With vdW-DF-C09, we obtain for LiC2HO2 (P-1) a V/N of 9 Å³ per atom. Measurements on it find a volume of 9.79 Å³/atom (120 K, diffraction). Calculations on YbTaO4 (P2/c) with r2SCAN meta-GGA yield a V/N of 12 Å³ per atom. As measured, YbTaO4 (P2/c) has a volume of 11.96 Å³/atom (diffraction). With PET-MAD-S 1.6 (machine-learned potential), we obtain for Ge₄C (#166) a V/N of 18 Å³ per atom. With r2SCAN+SOC, we obtain for the yttrium lutetium copper carbide Y₃LuCu₄C₄ (#121) a V/N of 16 Å³ per atom. Calculations on intermetallic MoCu₃RuNi₃ (#25) with vdW-DF2 yield a V/N of 13 Å³ per atom. Calculations on ordered OsSi₀.₂₅Ge₀.₇₅ (#146) with DFT (PBEsol) yield a V/N of 14 Å³ per atom. With DFT (PBEsol), we obtain for intermetallic Ti₄Co₃ (#176) a V/N of 13 Å³ per atom. With r2SCAN meta-GGA, we obtain for δ-Al₃Ni₂ a V/N of 13 Å³ per atom. With r2SCAN meta-GGA, we obtain for the hafnium iridium nickel germanide HfIrNi₂Ge₂ (#99) a V/N of 14 Å³ per atom. With SevenNet-l3i5+D3(BJ) (machine-learned potential), we obtain for YHOSe (#11) a V/N of 17 Å³ per atom. Calculations on Ge₅As (#12) with r2SCAN meta-GGA yield a V/N of 19 Å³ per atom. Calculations on TiHf2TaSe8 (P2/m) with vdW-DF2 yield a V/N of 27 Å³ per atom. With DFT (PBEsol), we obtain for intermetallic Ti₈In (#139) a V/N of 17 Å³ per atom. With r2SCAN meta-GGA, we obtain for intermetallic VAlFe₂ (#22) (remark: doubtful) a V/N of 13 Å³ per atom. Calculations on intermetallic Nb₄Mo₃Fe (#47) with MACE-MPA-0 (machine-learned potential) yield a V/N of 16 Å³ per atom. Calculations on Li2Bi2SeS (Pm) with DFT (PBEsol) yield a V/N of 25 Å³ per atom. With DFT (PBEsol), we obtain for Ra2Si (Fm-3m) a V/N of 43 Å³ per atom. With r2SCAN+rVV10, we obtain for intermetallic CuIrRu₈Ni₆ (#12) a V/N of 12 Å³ per atom. Calculations on YGaSe2 (R-3m) with DFT (PBEsol) yield a V/N of 25 Å³ per atom. With OFR2, we obtain for the hafnium niobium cobalt antimonide Hf₃Nb₃CoSb₂ (#189) a V/N of 19 Å³ per atom. With MACE-MPA-0 (machine-learned potential), we obtain for ordered Cd₀.₆Zn₀.₄Se₀.₂Te₀.₈ (#8) a V/N of 33 Å³ per atom. With r2SCAN meta-GGA, we obtain for Sc₅SbSe₅ (#12) a V/N of 23 Å³ per atom. Calculations on intermetallic Co₂NiAl₄ (#160) with EAM (force field) yield a V/N of 13 Å³ per atom. Calculations on intermetallic MgCoSn (#129) with MACE-MPA-0 (machine-learned potential) yield a V/N of 18 Å³ per atom. With PET-OMAD-S (machine-learned potential), we obtain for the sodium gold cobalt oxide NaAuCo₂O₄ (#12) a V/N of 11 Å³ per atom. With r2SCAN meta-GGA, we obtain for the potassium gold chloride KAuCl₂ (#12) a V/N of 37 Å³ per atom. Calculations on intermetallic Ti₃Fe (#223) with HSE06 hybrid DFT yield a V/N of 15 Å³ per atom. With DFT (PBEsol), we obtain for the iron silicide Fe₂Si (#164) a V/N of 10 Å³ per atom. Calculations on intermetallic AgCuAu₂Sn₂ (#71) with DFT (PBEsol) yield a V/N of 19 Å³ per atom. Calculations on intermetallic La₆HfSc₂ (#71) with PET-OMat-S (machine-learned potential) yield a V/N of 32 Å³ per atom. With rVV10, we obtain for PtSSe (#8) a V/N of 21 Å³ per atom. With r2SCAN meta-GGA, we obtain for intermetallic TiAuTl (#216) a V/N of 21 Å³ per atom.